First-principles data

* scheelite-type yttrium orthovanadate: PW91 calculated minimum direct band gap 2.681 eV [measured: YVO4 (zircon, I41/amd): band gap 3.8 eV (single crystal, optical absorption and reflectance)]
* magnesium metasilicate (MgSiO3) [C2/m, monoclinic], +2.25% uniaxial strain along [010], other dimensions held: HSE06@PBE calculated minimum direct band gap 6.268 eV [measured: unstrained MgSiO3 (enstatite, Pbca): band gap 8.8 eV (300 K, normal-incidence specular reflectance)]
* Rh6GeSi [P4/mmm]: r²SCAN+rVV10 density of electronic states g(E) within roughly 0.2 eV on either side of the Fermi level 1.055 states/eV per atom
* LiAsF6 [R-3], -0.8% biaxial strain in the (0001) plane: DFT (r2SCAN) (remark: doubtful: the pseudopotential, basis or grid may have caused an error) mass density 3.661 g/cm^3
* YSc2In2N5 [R-3m, rhombohedral], +2% uniaxial strain along [1-100], other dimensions held: MACE-MPA-0+D3(BJ) (machine-learned potential) E(ε) − E(0) 5.349 meV per atom, uniaxial stress (tension positive) 6.741 GPa
* MoSeTe [P-6m2]: rev-vdW-DF2 mass density 7.346 g/cm^3, average nearest-neighbour interatomic distance 2.639 Å, lattice constant a 3.416 Å, cell parameter along the c axis 13.54 Å, mean distance between the molybdenum site and the 6 closest atoms 2.639 Å
* Cd3Ga2SnO8 [Cm, monoclinic], +2.4% biaxial strain in the (001) plane, other dimensions held: DFT (LDA) average nearest-neighbour interatomic distance 2.039 Å, smallest first-neighbour distance of cadmium 2.157 Å, longest Cd–X distance (X = first-shell neighbor) 2.823 Å
* PZT 50/50 (Pb2ZrTiO6) [P4mm, tetragonal]: DFT (r2SCAN) calculated minimum direct band gap 3.358 eV
* In4Al2N5P [Cm, monoclinic]: PET-OMAD-S (machine-learned potential) Θ_D (elastic) 417.6 K
* Zr2TiSiO8 [Cmmm, orthorhombic], -3% uniaxial strain along [100]: DFT (r2SCAN) hole effective mass (harmonic mean over directions) 1.939 m_0, E(ε) − E(0) 12.06 meV per atom, uniaxial stress (tension positive) -11.81 GPa
* rocksalt titanium nitride [Fm-3m, cubic], +2% uniaxial strain along [001]: MEAM (force field) lowest zone-center optical phonon frequency (negative if imaginary) 478.1 cm⁻¹
* theta-aluminum oxide, -2% biaxial strain in the (001) plane: rigid-ion Morse (force field) mean atomic volume 8.7 Å3/atom [measured: unstrained Al2O3 (C2/m): volume 9.37 Å³/atom (diffraction)]
* KCdSb [P4/nmm, tetragonal], +3% biaxial strain in the (001) plane: DFT (r2SCAN) average in-plane stress (σ_xx + σ_yy)/2 (tensile > 0) 1.189 GPa
* RuWO5 [I4mm, tetragonal], +2.25% shear strain between [100] and [001]: DFT (PBEsol) average nearest-neighbour interatomic distance 1.846 Å, smallest first-neighbour distance of tungsten 1.794 Å, longest W–X distance (X = first-shell neighbor) 1.870 Å
* WTe2, sheet: DFT (r2SCAN) conduction band minimum below the vacuum level 3.74 eV
* MgPb2Zn5Te8 [P3m1, trigonal]: DFT (PBEsol) calculated minimum direct band gap 1.070 eV
* LaCoS3 [R3m, rhombohedral], at 4.5 GPa: BLYP (remark: doubtful) density of electronic states g(E) within roughly 0.4 eV on either side of the Fermi level 0.670 states/eV per atom
* Zn6S3SeTe2 [P3m1, trigonal], +0.8% biaxial strain in the (0001) plane: Stillinger-Weber (force field) E(ε) − E(0) 1.814 meV per atom, average in-plane stress (σ_xx + σ_yy)/2 (tensile > 0) 1.532 GPa
* Mo3Ga [Pm-3n, cubic], on the lattice of Cr3Ga: DFT (r2SCAN) density of electronic states g(E) within roughly 0.2 eV on either side of the Fermi level 0.264 states/eV per atom
* TiCo2Al [P4/mmm, tetragonal], -3% uniaxial strain along [001]: EAM (force field) (remark: doubtful: it relaxed to a cell whose proportions differ from the given one's by over 8%) mean atomic volume 13.9 Å3/atom
* B2 TiPt [Pm-3m]: DFT (PBEsol) mass density 13.01 g/cm^3, average nearest-neighbour interatomic distance 2.721 Å, lattice constant a 3.142 Å, mean distance between the platinum site and the 8 closest atoms 2.721 Å [measured: a = 3.192 Å (B2)]
* CdHgPCl [Pmm2, orthorhombic]: DFT (PBE) (remark: without LO-TO splitting) highest phonon wavenumber at q = 0 (without LO–TO splitting) 362 cm⁻¹
* Eu2Sr3Sn2As6 [Pbam, orthorhombic]: PBE+U lattice constant a 12.59 Å, length of lattice vector b 14.11 Å, cell parameter along the c axis 4.308 Å
* HfMoS3Te [P3m1, trigonal]: PBE+D3(BJ) mean atomic volume 20.3 Å3/atom